Crystal  Symmetry  Case  Functional  Remark  Result  observed
CsRbHg2Bi2  P4mm  -  DFT-r2SCAN  -  ΔHf -0.33 eV atom⁻¹  -
orthorhombic Ag2CdPbS2Se2  No. 42  [100]–[010] shear strain: +3.6%  MS2  -  N(E) within ~0.2 eV of EF 0.089 states/eV per atom  -
tetragonal MgZr2Rh  No. 99  at 6 gigapascals  DFT-HSE06  -  atomic volume 18.5 A^3/atom  -
GaN  -  -  HISS  -  atomic volume 11.1 A^3/atom  volume 11.52 Å³/atom (diffraction)
ZrZnAlIn  Pmmm  -  DFT-HSE06  -  calculated E_gap 0.00 eV  -
rhombohedral CdAs2PbO6  No. 146  -  DFT-PBEsol  -  G_Hill 13.90 GPa; E_VRH 36.54 GPa; elastic tensor component C11 80.26 GPa; elastic tensor component C12 46.40 GPa; elastic tensor component C13 9.48 GPa  -
trigonal Ge3Si  No. 156  -  DFT-r2SCAN  -  a-axis lattice constant 3.948 angstrom; lattice parameter c 6.522 angstrom; density ρ 4.638 g cm⁻³; mean nearest-neighbour distance 2.418 angstrom; minimum distance from Ge to its nearest neighbors 2.412 angstrom; longest Ge bond length in the first coordination shell 2.467 angstrom  -
CaSr3S4  P4/mmm  -  DFT-PBEsol  -  directionally averaged long-wavelength refractive index 2.221; signed birefringence (nε − nω) 0.002  -
trigonal HfPd2P2  No. 164  -  AM05  -  ΔHf -0.83 eV atom⁻¹  -
orthorhombic Sc2AlN3  No. 47  -  DFT-PBEsol  without LO-TO splitting  ω_max(Γ) 730 cm^-1  -
rhombohedral Mg2Zn3S4Se  No. 160  -  DFT-HSE06  -  calculated E_gap 2.87 eV  -
BaCa3Zn4Ge4  C2/m  -  PET-OMAD-S (machine-learned potential)  without LO-TO splitting  ω_max(Γ) 235 cm^-1  -
gamma′-Ni3Al  Pm-3m  +2% uniaxial strain along [001]  vdW-DF2  -  magnetization M 0.17 μB/atom  unstrained Ni3Al (L12, Pm-3m): saturation moment per atom 0.0575 μB
tetragonal MgCdTe2  No. 115  -  BLYP  -  atomic volume 37.7 A^3/atom  -
monoclinic Ag2PbSnS2Se2  No. 5  -  DFT-HSE06  -  atomic volume 26.9 A^3/atom  -
orthorhombic Mg2OS  No. 59  (001) biaxial strain, ε = +0.8%  DFT-r2SCAN  -  atomic volume 13.9 A^3/atom  -